When unstrained BeO (P42/mnm) is measured, the volume is 6.97 Å³/atom (diffraction).
Q: What does PBEsol give for BeO [P42/mnm] (+2% biaxial strain in the (100) plane)?
A: The volume is 7 Å³/atom.

In experiments on unstrained Zr3GeO8 (I-42m), the volume is 10.91 Å³/atom (diffraction).
Q: What does r2SCAN give for Zr3GeO8 [I-42m, No. 121] (+0.8% strain applied along the [001] axis)?
A: The volume is 11 Å³/atom.

In the lab, CaAl2O4 (P21/c) at ambient pressure shows a volume of 12.76 Å³/atom (diffraction).
Task: estimate the r2SCAN result for CF-type CaAl2O4 (at p = 12 GPa).
Answer: volume 9 Å³/atom

Task: estimate the PET-OMat-S (machine-learned potential) result for WIr8 [I4/mmm, No. 139].
Answer: volume 15 Å³/atom

Q: What does SevenNet-0 (machine-learned potential) give for Ag2HgSnS3Se [P1, No. 1]?
A: The volume is 26 Å³/atom.

Task: estimate the PET-OMat-S (machine-learned potential) result for Y2C3N6 [C2/m] (+2.4% biaxial strain in the (001) plane).
Answer: volume 14 Å³/atom

In the lab, C6F6 (I41/a) shows a volume of 12.62 Å³/atom (125 K, diffraction).
Q: What does rVV10 give for C6F6 [P21/c]?
A: The volume is 12 Å³/atom.

Task: estimate the r2SCAN+D3(BJ) result for Pd3TeSe5 [R3].
Answer: volume 21 Å³/atom

Q: What does r2SCAN give for IrSi2 [Fm-3m, No. 225]?
A: The volume is 15 Å³/atom.

When SmCo3B2 (P6/mmm) is measured, the volume is 11.29 Å³/atom (diffraction).
Q: What does OFR2 give for SmCo3B2 [P6/mmm] (remark: doubtful)?
A: The volume is 11 Å³/atom.

Q: What does SevenNet-0 (machine-learned potential) give for NbCo6Ti5 [Cmmm, No. 65] (at p = 4 GPa)?
A: The volume is 13 Å³/atom.

Task: estimate the PET-OMat-S (machine-learned potential) result for CdSbP [C2, No. 5].
Answer: volume 28 Å³/atom

In the lab, C6I6 (P21/c) shows a volume of 25.07 Å³/atom (100 K, diffraction).
Q: What does HSE06+D3 give for C6I6 [P21/c]?
A: The volume is 27 Å³/atom.

Task: estimate the r2SCAN+D3(BJ) result for TaPt2S2Se4 [P3m1, No. 156] (-1% strain applied along the [11-20] axis).
Answer: volume 21 Å³/atom

Q: What does PET-OMat-S (machine-learned potential) give for CaPdPO6 [P312, No. 149]?
A: The volume is 12 Å³/atom.

Task: estimate the GAM result for TiCo4Pt3 [I4/mmm, No. 139] (at p = 9 GPa) (remark: doubtful).
Answer: volume 13 Å³/atom

Task: estimate the PBEsol+D3(BJ) result for K2Li4SbAs [Pmm2, No. 25] (+1.5% (001) biaxial strain).
Answer: volume 23 Å³/atom

Q: What does MS1 give for InAl5As3Bi3 [P3m1]?
A: The volume is 29 Å³/atom.

Q: What does r2SCAN give for MgBeZn4S6 [Cm, No. 8] (+1% strain applied along the [100] axis)?
A: The volume is 19 Å³/atom.

Task: estimate the PBEsol result for BaCaCd2Bi4 [Imma, No. 74].
Answer: volume 30 Å³/atom

Q: What does PBEsol give for Hf2Pd2GaBi [P-4m2, No. 115]?
A: The volume is 20 Å³/atom.

Measurements on Fe (Im-3m) find a volume of 11.76 Å³/atom (298 K, diffraction).
Task: estimate the OFR2 result for bcc Fe [Im-3m].
Answer: volume 11 Å³/atom

Q: What does rev-vdW-DF2 give for InCuBi2O2S2 [P-4m2, No. 115]?
A: The volume is 19 Å³/atom.

Q: What does PET-MAD-S 1.6 (machine-learned potential) give for Ba4Pt [Pm-3m, No. 221] (+1.5% (001) biaxial strain)?
A: The volume is 52 Å³/atom.